DFT results

When LiAgTaNbO6 (R3) (+2% uniaxial strain along [1-100], other dimensions held) is calculated with PBEsol, the calculated lowest direct band-gap energy E_dir is 2.093 eV.

When Na3LiCl3I (R3m) is calculated with LDA, the calculated lowest direct band-gap energy E_dir is 2.727 eV.

When 1T-HfSe2 (P-3m1) (+0.75% biaxial strain in the (0001) plane) is calculated with GW (G₀W₀@LDA), the calculated lowest direct band-gap energy E_dir is 1.920 eV. When unstrained HfSe2 (1T, P-3m1) is measured, the smallest direct gap is 2.02 eV (reflectivity).

We ran GW (G₀W₀@PBE) on SnS (tin monosulfide) (Pnma) (-1.6% isotropic strain within the (010) plane) and found that its calculated lowest direct band-gap energy E_dir is 0.903 eV. As measured, unstrained SnS (orthorhombic layered, Pnma) has a smallest direct gap of 1.33 eV (single crystal, 300 K, spectroscopic ellipsometry).

When tetragonal perovskite potassium niobate is calculated with HSE06@PBE, the calculated lowest direct band-gap energy E_dir is 4.318 eV.

We ran mBJ on Cs2 F6 Ga1 Tl1 (Fm-3m) and found that its calculated lowest direct band-gap energy E_dir is 6.556 eV.

We ran HSE06 on an atomically thin sheet of Ga1 In3 S1 Se3 (+1.5% equibiaxial in-plane strain) and found that its calculated lowest direct band-gap energy E_dir is 2.122 eV.

When delafossite AgRhO2 is calculated with HSE06@PBE, the calculated lowest direct band-gap energy E_dir is 2.174 eV.